Computed values

crystal  symmetry  case  functional  remark  result  experiment
Ti4S4TeSe3  No. 156  -  PBE+D3(BJ)  -  mean atomic volume 20.0 A^3/atom  -
MgAl2SiO6  P-3m1  Au substituting for Mg, 1 in 4  MACE-MPA-0+D3(BJ) (machine-learned potential)  -  substitution energy E_sub 7.84 eV  -
MgMn2O4 (magnesium manganite)  No. 88  N dopant on an O site (NO), 12.5% N  r²SCAN  not the ground state  total magnetic moment per cell 15 μ_B  -
ScGe2SbS5  No. 156  2D sheet, 1 layer  LDA  doubtful  ionization energy 6.80 eV  -
PtSnS2Se2  No. 12  2D sheet, 2 layers  HSE06@PBE  -  electron affinity χ 4.68 eV  -
Ta2NbRu9  Cmmm  Pt substituting for Ru (site 2 of 4), 11.1% Pt  r²SCAN  -  a 5.485 Å; unit-cell parameter b 16.48 Å; c-axis lattice parameter 3.889 Å; average bond length at the dopant site (12 nearest neighbors) 2.765 Å; relative change in volume per atom 0.568 %  -
InGaSe2  P3m1  -  PBEsol+D3(BJ)  -  computed width of the largest electronic gap close to EF 0.293 eV; computed energy gap between occupied and unoccupied states 0.293 eV  -
hexagonal vanadium disilicide (0001)  -  6.3 Å film  r²SCAN  -  computed E_gap 0.00 eV  bulk VSi2 (P6222): band gap = 0 eV (a metal, no gap)
InGaNAs  P3m1  (11-20) surface, 5.6 Å film  PET-OMAD-S (machine-learned potential)  -  surface energy 0.67 J m⁻²  -
Sn2RbKO3  No. 166  neutral vacancy on the Sn sublattice (VSn), 28-atom cell  GGA-PBE  doubtful  total magnetic moment per cell 0.000 μ_B  -
ordered Zr0.5Ti0.5O2 (001)  No. 88  10.4 Å film  rigid-ion Morse (force field)  doubtful: this method may have relaxed the cell to another structure than the given one  surface energy 1.08 J m⁻²  -
Si2CGe  Pmm2  neutral Si vacancy (next to 2 C), 32-atom cell  rev-vdW-DF2  -  mean density of states in a window of roughly ±0.4 eV centred on EF 0.197 states/eV per atom  -
Ga2InAlSb4  No. 6  -  r2SCAN+D3(BJ)  -  computed width of the largest electronic gap close to EF 0.312 eV; computed energy gap between occupied and unoccupied states 0.312 eV  -
Pt3Zr2S3Se7  No. 156  neutral vacancy on the Pt sublattice (VPt) (site 1 of 3), 45-atom cell  r2SCAN+D3(BJ)  -  mean density of states in a window of roughly ±0.4 eV centred on EF 0.312 states/eV per atom  -
Ge6S3Se2Te  No. 156  Al dopant on a Ge site (AlGe) (site 6 of 6), 5.56% Al  GGA-PBEsol  -  computed width of the largest electronic gap close to EF 0.246 eV; computed energy gap between occupied and unoccupied states 0.000 eV  -
rutile GeO2  P42/mnm  (001) surface, 4.4 Å film  GGA-PBEsol  doubtful: it includes the strain energy of another functional's geometry  surface energy 2.57 J m⁻²  -
BN  P-6m2  sheet, 4 layers  rVV10  -  ⟨dNN⟩ 1.455 Å; thickness excluding van der Waals radii 9.983 Å; average interlayer spacing 3.327 Å  -
MnFe  No. 221  -  LDA  -  formation energy from the elements 0.09 eV/atom  -
MgCaH4 (100)  No. 11  11.5 Å film  HSE06+D3(BJ)  -  computed smallest valence-to-conduction band gap at the same k-point 4.082 eV  -
Zn2MgO3  No. 4  -  B3LYP  -  computed width of the largest electronic gap close to EF 3.553 eV; computed energy gap between occupied and unoccupied states 3.553 eV  Zn2MgO3 (alloy, P63mc): band gap = 3.99 eV (film, optical transmission)
AlScLa2O6  No. 148  -  PW91  -  computed E_gap 4.27 eV  -
half-Heusler NiScSb  -  neutral Sc antisite on the Ni site (ScNi), 24-atom cell, from the pure elements  r2SCAN+rVV10  doubtful: it includes the strain energy of another functional's geometry  formation enthalpy 4.50 eV  -
Ga2TeSe  R3m  sheet, 3 layers  HSE06@PBE  -  computed smallest valence-to-conduction band gap at the same k-point 1.218 eV  GaTe0.5Se0.5 (alloy, monoclinic, C2/m): band gap = 1.8 eV (nanostructure, photoluminescence)
InGaAlP3  P3m1  (11-20) surface, 8.0 Å film  LAK  doubtful: it includes the strain energy of another functional's geometry  surface energy 0.83 J m⁻²  -